According to PBEsol, LaRu2P2 [I4/mmm] has an a-axis length of 4.015 Å, a c of 10.58 Å, a ρ of 7.844 g/cm3 and a mean NN distance of 2.495 Å. Experiment gives it a = 4.025, c = 10.662 Å (ThCr2Si2-type tetragonal, powder X-ray diffraction).

At the PET-OMAD-S (machine-learned potential) level, L12 Ag3Au [Pm-3m, #221] shows a Hill shear modulus of 41.59 GPa, a modulus of elasticity (Hill average) of 112.1 GPa, a C11 of 161.4 GPa, a C12 of 103.4 GPa, a C44 of 52.93 GPa and a Poisson's ratio (Hill) of 0.348.

According to PBEsol, InN2Sc [P-4m2, #115] (+1% biaxial strain in the (001) plane) has a conduction-band effective mass of 0.27 m_0.

At the PBEsol level, Al3CoNiPt [P4mm, #99] shows a resistivity ρ at 300 K of 12 μΩ-cm.